Simulation summary

Q: What does DFT-LDA give for dizirconium silicide (I4/mcm, tetragonal)?
A: The formation energy is -0.84 eV/atom.
Experiment gives it a formation enthalpy of -210 kJ/mol (298 K).

Q: What does DFT (PBEsol) give for VSrNO₂ (P4mm, tetragonal) (lattice parameters set to SrNbNO₂ values)?
A: The theoretical VBM–CBM gap is 0.67 eV.

Task: estimate the SOGGA result for lanthanum sesquiselenide (R3̄c, rhombohedral).
Answer: average volume per atom 31.9 Å³/atom

Task: estimate the hybrid DFT (HSE06) result for L12 SnNi₃ (Pm3̄m, cubic) (under biaxial strain of -1.5% in the (001) plane).
Answer: lowest Γ-point phonon frequency excluding acoustic modes (imaginary reported as negative) 140.6 1/cm

Q: What does TM give for AlGaNSb (Cc, monoclinic)?
A: The theoretical smallest valence-to-conduction band gap at the same k-point is 0.962 eV.

Q: What does DFT (r2SCAN) give for Mo₃V₃Sb₂ (R32, rhombohedral)?
A: The formation energy is -0.16 eV/atom.

Q: What does DFT (PBEsol) give for A15 AlMo₃?
A: The incompressibility is 240 GPa.

Q: What does DFT (PBEsol) give for Ga₂TiIn (P4/mmm, tetragonal) (remark: without LO-TO splitting)?
A: The highest optical phonon frequency at Γ is 224 1/cm.

Task: estimate the WC result for SiGe (P6̄m2, hexagonal).
Answer: average volume per atom 21.3 Å³/atom

Task: estimate the DFT-LDA result for TiW₂HfO₈ (Imm2, orthorhombic).
Answer: average DOS within approximately ±0.4 eV of the Fermi level 0.424 states/eV per atom

Task: estimate the DFT (r2SCAN) result for MgZn3Te4 (P-4m2).
Answer: lowest Γ-point phonon frequency excluding acoustic modes (imaginary reported as negative) 44.11 1/cm

Task: estimate the PET-MAD-S 1.6 (machine-learned potential) result for PbRa₂BaF₈ (P4/mmm, tetragonal).
Answer: incompressibility 58 GPa

Task: estimate the hybrid DFT (HSE06) result for La2Ag3Si (Pmm2).
Answer: average DOS within approximately ±0.2 eV of the Fermi level 0.508 states/eV per atom

Task: estimate the DFT (r2SCAN) result for strontium thioaluminate (I422, tetragonal) ((110) plane strained biaxially by +1.6%, remaining dimensions unchanged).
Answer: static dielectric constant 9.4

Task: estimate the PBEsol+DMFT result for Co₂Mo (Cmcm, orthorhombic) (at p = 10 GPa).
Answer: largest long-lived d-shell local moment in the paramagnetic state 0.246 Bohr magnetons, maximum instantaneous local moment of a d shell 1.752 Bohr magnetons and m*/m_band 1.458

Q: What does hybrid DFT (HSE06) give for BiLuO₂ (R3̄m, rhombohedral)?
A: The average DOS within approximately ±0.4 eV of the Fermi level is 0.145 states/eV per atom.

Q: What does DFT (PBEsol) give for HgCd₂Mg₂Te₅ (Imm2, orthorhombic) (under biaxial strain of -0.8% in the (100) plane) (remark: without LO-TO splitting)?
A: The highest optical phonon frequency at Γ is 254 1/cm.

Task: estimate the hybrid DFT (HSE06) result for zirconium diselenide (P2₁/m, monoclinic) (lattice parameters set to ZrS₂ values).
Answer: theoretical smallest valence-to-conduction band gap at the same k-point 1.151 eV
In experiments on unstrained ZrSe2 (P-3m1), the smallest direct gap is 1.61 eV.

Task: estimate the hybrid DFT (HSE06) result for GaCu₂Ag (P4/mmm, tetragonal) (remark: doubtful: it relaxed to a cell whose proportions differ from the given one's by over 8%).
Answer: average DOS within approximately ±0.2 eV of the Fermi level 0.230 states/eV per atom and average band velocity magnitude at E_F 12.78 10⁵ m/s

Q: What does PET-OMat-S (machine-learned potential) give for ZrTa3Si2 (Fmm2)?
A: The lowest Γ-point phonon frequency excluding acoustic modes (imaginary reported as negative) is 98.90 1/cm.

Task: estimate the PET-OMAD-S (machine-learned potential) result for Ga₆InP₇ (R3m, rhombohedral).
Answer: lowest Γ-point phonon frequency excluding acoustic modes (imaginary reported as negative) 36.87 1/cm

Task: estimate the hybrid DFT (HSE06) result for AgLuCs₂Br₆ (Fm3̄m, cubic).
Answer: crystallographic density D_x 4.773 g cm⁻³, mean nearest-neighbour (NN) spacing 3.009 angstrom, lattice parameter a 11.27 angstrom and average Lu-site bond length (6 nearest neighbors) 2.748 angstrom

Q: What does r2SCAN+rVV10 give for MnTeF (P3m1) (on the lattice of MnSeF) (remark: without LO-TO splitting)?
A: The highest optical phonon frequency at Γ is 293 1/cm.

Q: What does rVV10 give for MnPtS4 (P-1)?
A: The formation energy is -0.55 eV/atom.